First-principles data

GGA-PBE gives In$_{2}$GaAlS$_{6}$ (P$\bar{6}$m2, hexagonal) an a-axis length of 3.997 Å, a length of lattice vector c of 15.50 Å, a calculated density of 4.016 g/cm3, a mean NN distance of 2.461 Å, a shortest In–neighbor distance in the first coordination shell of 2.681 Å and a longest In–neighbour distance in the first coordination sphere of 2.688 Å.
r²SCAN gives Ti$_{2}$GeSi$_{3}$ (C222, orthorhombic) (+1.5% uniaxial strain along [001]) an a-axis length of 4.824 Å, a unit cell dimension b of 8.329 Å, a length of lattice vector c of 8.719 Å, a calculated density of 4.790 g/cm3, a mean NN distance of 2.558 Å and a shortest Ti–neighbor distance in the first coordination shell of 2.570 Å.
GGA-PBEsol predicts that Ta$_{4}$CrC$_{5}$ (R$\bar{3}$m, rhombohedral) has an a-axis length of 3.125 Å, a length of lattice vector c of 37.22 Å, a calculated density of 13.23 g/cm3, a mean NN distance of 2.175 Å, a shortest C–neighbor distance in the first coordination shell of 2.103 Å and a longest C–neighbour distance in the first coordination sphere of 2.233 Å.
GGA-PBE gives FeCr2S2Se2 (C2/m) (-1.6% biaxial strain in the (001) plane) an a-axis length of 12.46 Å, a unit cell dimension b of 3.436 Å, a length of lattice vector c of 6.226 Å, a calculated density of 5.321 g/cm3, a mean NN distance of 2.422 Å and a shortest Se–neighbor distance in the first coordination shell of 2.464 Å.
PBE+D3(BJ) predicts that InAgF2Cl2 (P4mm) (at 2 GPa) has an a-axis length of 3.667 Å, a length of lattice vector c of 7.597 Å, a calculated density of 5.390 g/cm3, a mean NN distance of 2.419 Å, a shortest F–neighbor distance in the first coordination shell of 2.118 Å and a longest F–neighbour distance in the first coordination sphere of 2.118 Å.
PBE+D3(BJ) predicts that Hf$_{2}$SSe$_{3}$ (P3m1, trigonal) (+1.2% uniaxial strain along [11-20]) has an a-axis length of 3.691 Å, a length of lattice vector c of 11.98 Å, a calculated density of 7.304 g/cm3, a mean NN distance of 2.620 Å, a shortest Se–neighbor distance in the first coordination shell of 2.658 Å and a longest Se–neighbour distance in the first coordination sphere of 2.683 Å.
GGA-PBEsol predicts that SrCo$_{2}$ZrO$_{6}$ (P4/mmm, tetragonal) (at 12 GPa) has an a-axis length of 3.591 Å, a length of lattice vector c of 7.397 Å, a calculated density of 6.837 g/cm3 and a mean NN distance of 1.955 Å.
GGA-PBE gives FePt$_{2}$Ni (P4/mmm, tetragonal) (at 3 GPa) an a-axis length of 3.848 Å, a length of lattice vector c of 3.663 Å, a calculated density of 15.45 g/cm3, a mean NN distance of 2.656 Å, a shortest Ni–neighbor distance in the first coordination shell of 2.656 Å and a longest Ni–neighbour distance in the first coordination sphere of 2.721 Å. As measured, FePt2Ni (ferronickelplatinum, P4/mmm) at ambient pressure has a = 3.871, c = 3.635 Å and a density of 15.39 g/cm³ (calculated from X-ray cell).
GGA-PBE predicts that Ba$_{3}$CdTa$_{2}$O$_{9}$ (P$\bar{3}$m1, trigonal) has an a-axis length of 5.950 Å, a length of lattice vector c of 7.358 Å, a calculated density of 7.583 g/cm3, a mean NN distance of 2.200 Å, a shortest Ba–neighbor distance in the first coordination shell of 2.936 Å and a longest Ba–neighbour distance in the first coordination sphere of 3.049 Å. Experiment gives Ba3CdTa2O9 (P-3m1) a = 5.871, c = 7.242 Å (powder XRD).
PBE+D3(BJ) gives HfTi4Se10 (P-3m1) (at 1.5 GPa) an a-axis length of 3.506 Å, a length of lattice vector c of 28.91 Å, a calculated density of 6.260 g/cm3, a mean NN distance of 2.558 Å, a shortest Hf–neighbor distance in the first coordination shell of 2.628 Å and a longest Hf–neighbour distance in the first coordination sphere of 2.628 Å.
GGA-PBEsol gives MgNiO$_{2}$ (R$\bar{3}$m, rhombohedral) (+1.2% biaxial strain in the (0001) plane) an a-axis length of 3.015 Å, a length of lattice vector c of 14.04 Å, a calculated density of 5.184 g/cm3, a mean NN distance of 2.097 Å, a shortest Ni–neighbor distance in the first coordination shell of 2.096 Å and a longest Ni–neighbour distance in the first coordination sphere of 2.096 Å.
GGA-PBE gives Li2TaNbO6 (R-3) (-3% uniaxial strain along [11-20]) an a-axis length of 5.188 Å, a length of lattice vector c of 13.98 Å, a calculated density of 5.970 g/cm3, a mean NN distance of 1.970 Å, a shortest Nb–neighbor distance in the first coordination shell of 1.978 Å and a longest Nb–neighbour distance in the first coordination sphere of 2.000 Å.
GGA-PBE gives Nb$_{2}$WMoO$_{8}$ (C2/m, monoclinic) an a-axis length of 9.935 Å, a unit cell dimension b of 5.650 Å, a length of lattice vector c of 4.972 Å, a calculated density of 7.064 g/cm3, a mean NN distance of 2.007 Å and an angle between the a and c axes of the conventional cell of 90.34 deg.
GGA-PBE predicts that In5PAs2Sb2 (R3m) (at 0.5 GPa) has an a-axis length of 4.450 Å, a length of lattice vector c of 54.63 Å, a calculated density of 5.310 g/cm3, a mean NN distance of 2.692 Å, a shortest In–neighbor distance in the first coordination shell of 2.570 Å and a longest In–neighbour distance in the first coordination sphere of 2.857 Å.
r²SCAN predicts that V3MoO6 (R3) (+0.8% biaxial strain in the (0001) plane) (remark: doubtful) has an a-axis length of 5.014 Å, a length of lattice vector c of 14.26 Å, a calculated density of 5.534 g/cm3, a mean NN distance of 1.978 Å, a shortest O–neighbor distance in the first coordination shell of 1.955 Å and a longest O–neighbour distance in the first coordination sphere of 2.123 Å.
GGA-PBEsol gives orthorhombic BaTiO$_{3}$ (-2% biaxial strain in the (100) plane) an a-axis length of 4.015 Å, a unit cell dimension b of 5.570 Å, a length of lattice vector c of 5.593 Å, a calculated density of 6.192 g/cm3, a mean NN distance of 2.090 Å and a shortest O–neighbor distance in the first coordination shell of 1.895 Å. Experiment gives BaTiO3 (Amm2) a = 3.99, b = 5.669, c = 5.682 Å (diffraction, on the paper's own axes). Experiment gives unstrained BaTiO3 (perovskite, P4mm) a density of 6.02 g/cm³.
r²SCAN predicts that Be$_{2}$Ir$_{4}$GaAl (R$\bar{3}$m, rhombohedral) has an a-axis length of 4.118 Å, a length of lattice vector c of 20.19 Å, a calculated density of 14.85 g/cm3, a mean NN distance of 2.495 Å, a shortest Al–neighbor distance in the first coordination shell of 2.516 Å and a longest Al–neighbour distance in the first coordination sphere of 2.520 Å.
GGA-PBE gives pilsenite (Bi$_{4}$Te$_{3}$) an a-axis length of 4.509 Å, a length of lattice vector c of 42.93 Å, a calculated density of 8.032 g/cm3, a mean NN distance of 3.130 Å, a shortest Te–neighbor distance in the first coordination shell of 3.111 Å and a longest Te–neighbour distance in the first coordination sphere of 3.291 Å. In experiments on it, a = 4.451, c = 41.888 Å (pilsenite) and the density is 8.45 g/cm³ (pilsenite).
GGA-PBEsol gives CsTlTiF$_{6}$ (P3m1, trigonal) (-1% uniaxial strain along [11-20]) an a-axis length of 6.022 Å, a length of lattice vector c of 5.143 Å, a calculated density of 5.169 g/cm3, a mean NN distance of 2.110 Å, a shortest Tl–neighbor distance in the first coordination shell of 2.813 Å and a longest Tl–neighbour distance in the first coordination sphere of 3.048 Å.
GGA-PBE predicts that Ti$_{2}$Sn$_{3}$O$_{10}$ (Cmm2, orthorhombic) has an a-axis length of 6.716 Å, a unit cell dimension b of 6.725 Å, a length of lattice vector c of 15.69 Å, a calculated density of 5.734 g/cm3 and a mean NN distance of 2.001 Å.
PBE+D3(BJ) gives NbMoS$_{4}$ (P$\bar{6}$m2, hexagonal) (-1% uniaxial strain along [11-20]) an a-axis length of 3.222 Å, a length of lattice vector c of 11.96 Å, a calculated density of 4.929 g/cm3, a mean NN distance of 2.427 Å, a shortest Mo–neighbor distance in the first coordination shell of 2.408 Å and a longest Mo–neighbour distance in the first coordination sphere of 2.417 Å.
GGA-PBEsol gives siderite (FeCO$_{3}$) (R$\bar{3}$c, rhombohedral) an a-axis length of 4.674 Å, a length of lattice vector c of 14.89 Å, a calculated density of 4.098 g/cm3, a mean NN distance of 1.455 Å, a shortest C–neighbor distance in the first coordination shell of 1.292 Å and a longest C–neighbour distance in the first coordination sphere of 1.292 Å. Measurements on it find a = 4.692, c = 15.38 Å (siderite, single crystal, X-ray diffraction) and a density of 3.96 g/cm³ (calcite type).
GGA-PBE predicts that rock-salt YTe has an a-axis length of 6.168 Å, a calculated density of 6.129 g/cm3 and a mean NN distance of 3.084 Å. Experiment gives it a = 6.095 Å (NaCl type).
GGA-PBE predicts that AuHgPb8 (C222) (-3% biaxial strain in the (010) plane) has an a-axis length of 7.027 Å, a unit cell dimension b of 12.80 Å, a length of lattice vector c of 6.755 Å, a calculated density of 11.24 g/cm3, a mean NN distance of 3.005 Å and a shortest Hg–neighbor distance in the first coordination shell of 3.065 Å.
GGA-PBEsol predicts that TiWCP (R3m) (+2.4% biaxial strain in the (10-10) plane) has an a-axis length of 3.115 Å, a length of lattice vector c of 17.99 Å, a calculated density of 8.880 g/cm3, a mean NN distance of 2.209 Å, a shortest Ti–neighbor distance in the first coordination shell of 2.088 Å and a longest Ti–neighbour distance in the first coordination sphere of 2.121 Å.
PBE+D3(BJ) predicts that MoSeS (C2/m) (-1% biaxial strain in the (100) plane) has an a-axis length of 25.59 Å, a unit cell dimension b of 3.180 Å, a length of lattice vector c of 5.496 Å, a calculated density of 6.269 g/cm3, a mean NN distance of 2.433 Å and a shortest Mo–neighbor distance in the first coordination shell of 2.387 Å.
r²SCAN predicts that K$_{6}$ZnSe$_{4}$ (P6$_{3}$mc, hexagonal) (at 1.5 GPa) has an a-axis length of 10.05 Å, a length of lattice vector c of 7.647 Å, a calculated density of 3.060 g/cm3, a mean NN distance of 2.889 Å, a shortest Se–neighbor distance in the first coordination shell of 2.501 Å and a longest Se–neighbour distance in the first coordination sphere of 2.512 Å.
PBE+U predicts that CsCdVF$_{6}$ (Imma, orthorhombic) has an a-axis length of 7.808 Å, a unit cell dimension b of 7.866 Å and a length of lattice vector c of 10.85 Å.
GGA-PBEsol gives Ti$_{4}$AlSiC$_{2}$ (Pm, monoclinic) an a-axis length of 4.723 Å, a unit cell dimension b of 3.005 Å, a length of lattice vector c of 7.434 Å, a calculated density of 4.291 g/cm3, a mean NN distance of 2.163 Å and an angle between the a and c axes of the conventional cell of 97.02 deg.
GGA-PBE gives Co5Cu3 (P-6m2) (+2.4% biaxial strain in the (0001) plane) an a-axis length of 2.575 Å, a length of lattice vector c of 16.32 Å, a calculated density of 8.595 g/cm3, a mean NN distance of 2.504 Å, a shortest Cu–neighbor distance in the first coordination shell of 2.568 Å and a longest Cu–neighbour distance in the first coordination sphere of 2.579 Å.
GGA-PBEsol gives HgZnSe$_{2}$ (P3m1, trigonal) an a-axis length of 4.140 Å, a length of lattice vector c of 6.870 Å, a calculated density of 6.904 g/cm3 and a mean NN distance of 2.500 Å.
r²SCAN predicts that ZrTi$_{3}$Si$_{4}$ (Cmc2$_{1}$, orthorhombic) (-1.5% biaxial strain in the (100) plane) has an a-axis length of 7.431 Å, a unit cell dimension b of 10.02 Å, a length of lattice vector c of 6.554 Å, a calculated density of 4.727 g/cm3, a mean NN distance of 2.484 Å and a shortest Zr–neighbor distance in the first coordination shell of 2.612 Å.